First-principles data

crystal, symmetry, system, experiment, functional, remark, average volume per atom [Å3/atom]
SiGe, R-3m, -, -, LDA, -, 20.6
w-boron nitride, "P6_3mc, #186", (11-20) in-plane biaxial strain of +1.6%, unstrained BN (F-43m): volume 5.91 Å³/atom (diffraction), PBE, -, 6.1
SbBN2, "R3m, #160", (0001) in-plane biaxial strain of -0.8%, -, PET-OMAD-S (machine-learned potential), -, 10.4
HgZnSe2, P3m1, +1.6% biaxial strain in the (10-10) plane, -, Stillinger-Weber (force field), -, 25.7
ScInV2O8, P-3m1, -, -, PBE+U, -, 14.3
B1 hafnium monocarbide, -, -, -, PBE, -, 12.6
Mo4S7Se, P3m1, -1% biaxial strain in the (0001) plane, -, GFN1-xTB (tight binding), doubtful: it relaxed to a cell whose proportions differ from the given one's by over 8%, 17.9
WMo, "I4_1/amd, #141", -, -, PET-OMat-S (machine-learned potential), -, 16.0
MgZn3O4, Pmm2, -1.5% biaxial strain in the (001) plane, -, BLYP+D3, -, 12.4
VTi3O8, C222, -, -, PBE, -, 11.5
silicon-III, -, at 4.5 gigapascals, Si (Ia-3) at ambient pressure: volume 18.26 Å³/atom (diffraction), r2SCAN, -, 17.5
rocksalt niobium(IV) carbide, -, -, volume 11.16 Å³/atom (diffraction), PW91, -, 11.3
Ba2SnPbO6, "Fm-3m, #225", -, -, PBE, -, 15.5
ZrTaV2N4, "R-3m, #166", -, -, PET-OMAD-S (machine-learned potential), -, 9.8
MgCdZnO3, "P3m1, #156", "ε_[0001] = +1.5%, uniaxial", -, PET-OMAD-S (machine-learned potential), -, 13.2
GaInAlN3, P3m1, -, -, r2SCAN, -, 10.1
SrAl2HfO6, "P4/mmm, #123", -, -, SevenNet-l3i5 (machine-learned potential), -, 10.2
MoRu3, "P3m1, #156", "ε_[0001] = +1%, uniaxial", -, r2SCAN, -, 14.2
HfTi3O8, Cmmm, +0.5% biaxial strain in the (001) plane, -, GFN1-xTB (tight binding), -, 9.8
HgZn3Se2Te2, "P3m1, #156", (0001) in-plane biaxial strain of +1.5%, -, PBEsol+D3(BJ), -, 27.1
Y4Sb2Te3, "P-43m, #215", -, -, PBE, -, 41.1
Hf2Si3C5, "P3m1, #156", -, -, PET-OMat-S (machine-learned potential), -, 12.7
Rb3Na2Br5, "I4/mmm, #139", at 8 gigapascals, -, PBE, -, 27.7
Cd2SSe, P-4m2, -, -, PBEsol, -, 26.2